According to PBEsol, P_C (site 4 of 6) in MoSiC2 (P3m1, #156) (1-in-24 replacement) has a cell length a of 3.096 Å, a cell parameter along the c axis of 16.84 Å, a doped-site bond distance d_avg, averaged over the 4 nearest neighbours of 2.335 Å and a change in cell volume per atom of 1.592 %. According to MACE-MPA-0 (machine-learned potential), R-Nb2O5 (C2/m, #12) has a volume per atom of 14.7 Å3/atom. Experimentally, Nb2O5 (C2/m) has a volume of 14.64 Å³/atom (diffraction). At the PBE level, B2 CoTi (Pm-3m) shows a cell length a of 2.984 Å, a theoretical density of 6.673 g/cc, a mean distance to the closest neighbouring atom of 2.584 Å and a shortest interatomic distance of 2.584 Å. Experimentally, CoTi (Pm-3m) has a = 2.986 Å (powder, X-ray diffraction). According to MACE-MPA-0 (machine-learned potential), a vanadium dopant on a Ti site (site 2 of 2) in ordered Hf0.25Ti0.75Si2 (C222, #21) (1-in-6 replacement) has a substitution energy E_sub of 0.46 eV. At the LDA level, the (110) ordered Mg0.5Zn0.5O surface (P4/mmm, #123) (10.6 Å thick film) shows an EA of 2.99 eV. According to LDA, the (010) surface of Al4AsSb3 (Cm) (8.6 Å film) has a VBM depth below vacuum of 5.13 eV. According to PBE, InGaPSb (P3m1) (under +2% of biaxial strain in the (0001) plane (on the ordered crystal's own axes)) has a cell length a of 4.359 Å and a cell parameter along the c axis of 7.104 Å. At the SCC-DFTB (tight binding) level, the (110) β-tin Si surface (I41/amd, #141) (16.9 Å thick film) shows a density of states within about 0.2 eV of the Fermi energy of 0.482 states/eV per atom. At the PBE level, Au3RbK2Sb2 (R3m, #160) shows an electron effective mass m* of 0.24 m₀. At the PBE level, a neutral O vacancy (site 4 of 4) in HfWO5 (Pmma) (28-atom cell, from the pure elements) shows an E_form of 4.93 eV. According to PBEsol, the (10-10) anti-CdI2-type Ta2C surface (8.0 Å thick film) has a specific surface energy of 3.93 J m⁻². According to PET-OMat-S+D3(BJ) (machine-learned potential), the (001) surface of Na3AsS4 (P-421c) (18.0 Å film) has a specific surface energy of 0.46 J m⁻². At the MACE-MPA-0 (machine-learned potential) level, Sb_Si (next to 2 Co and 2 Ni) in Ni2CoSi6 (Immm, #71) (1-in-24 replacement) shows a substitution energy E_sub of 1.54 eV. At the PBE+D3(BJ) level, Sn_As in RhAsI (P3m1, #156) (1-in-9 replacement) shows a cell length a of 3.794 Å, a doped-site bond distance d_avg, averaged over the 3 nearest neighbours of 2.612 Å and a change in cell volume per atom of 1.661 %. According to LDA, a sheet of orthorhombic GeS (4-layer slab) has an EA of 3.89 eV. When GeS (Pnma) is measured, the electron affinity is 4.11 eV (photoemission ionisation energy minus band gap). According to optB88-vdW, V_Ge× in hexagonal GeSb2Te4 (28-atom supercell, referenced to the pure elements) has an E_form of 0.73 eV.